Ag<sub>2</sub>CuRu<sub>2</sub> intermetallic (space group I4/mmm) / PBEsol / volume: 14.4 Å^3/atom
Mg<sub>3</sub>Nb<sub>6</sub>O<sub>11</sub> (magnesium niobium oxide) (space group P-3m1) / r²SCAN / volume: 11.8 Å^3/atom [measured: volume = 11.80 Å³/atom (diffraction)]
ZrTiNbSb (zirconium titanium niobium antimonide) (space group I4/mmm) / r²SCAN / formation energy from the elements: -0.40 eV per atom
Cd2CoC10N4O8H14Cl4 (space group P-1) / r2SCAN+rVV10 / maximum local spin moment: 2.671 Bohr magnetons
NaAcPb2S4 (space group Cmme) / HSE06 / volume: 26.8 Å^3/atom
Lu<sub>6</sub>O<sub>3</sub>N<sub>2</sub> (space group C2/m) / SevenNet-l3i5 (machine-learned potential) / formation energy from the elements: -2.30 eV per atom
Y<sub>2</sub>Os<sub>2</sub>CGe<sub>2</sub> (space group C2/m), constrained to the Y<sub>2</sub>Fe<sub>2</sub>CGe<sub>2</sub> lattice / r²SCAN / ⟨d<sub>NN</sub>⟩: 2.213 angstrom / average Os-site bond length (first coordination sphere): 1.853 angstrom
CaPt<sub>2</sub>GaPb intermetallic (space group P4/nmm) / SCAN / formation energy from the elements: -0.73 eV per atom
Lu2Cu2S5 (space group P42/m) / r²SCAN / volume: 19.4 Å^3/atom
Au4Cu3In (space group I4/mmm) / PET-OMAD-S (machine-learned potential) / VRH shear modulus G: 21.71 GPa / E<sub>VRH</sub>: 61.91 GPa / stiffness matrix element C11: 174.4 GPa / stiffness matrix element C12: 108.4 GPa / stiffness matrix element C13: 134.6 GPa / stiffness matrix element C33: 149.8 GPa
Ni<sub>5</sub>Sn intermetallic (space group R32), spin-restricted / HSE06 / theoretical energy gap: 0.00 eV
ScFeCo intermetallic (space group Imma) / SevenNet-l3i5 (machine-learned potential) / VRH shear modulus G: 34.22 GPa / E<sub>VRH</sub>: 92.43 GPa / Poisson's ratio ν<sub>H</sub> in the Hill approximation: 0.350 / longitudinal sound velocity v<sub>l</sub> (polycrystalline): 4.795 km s⁻¹ / polycrystalline shear wave velocity: 2.301 km s⁻¹ / elastic Debye temperature θ<sub>D</sub>: 322.1 K
manganese(II) perrhenate (space group P-3m1), +1% equibiaxial strain in (0001) / r2SCAN+rVV10 (remark: not the ground state) / volume: 15.6 Å^3/atom
Sr<sub>2</sub>SBr<sub>2</sub> (space group R-3m) / rev-vdW-DF2 / electron effective mass m*: 0.75 m_e
Hf<sub>2</sub>Zr<sub>2</sub>CrN<sub>5</sub> (hafnium zirconium chromium nitride) (space group Immm), AFM, alternating (001) planes / HISS / magnetization M: 0.00 μB/atom
Pt7Ni4 (space group P-1), +2% biaxial strain in the (010) plane / vdW-DF-cx / magnetization M: 0.44 μB/atom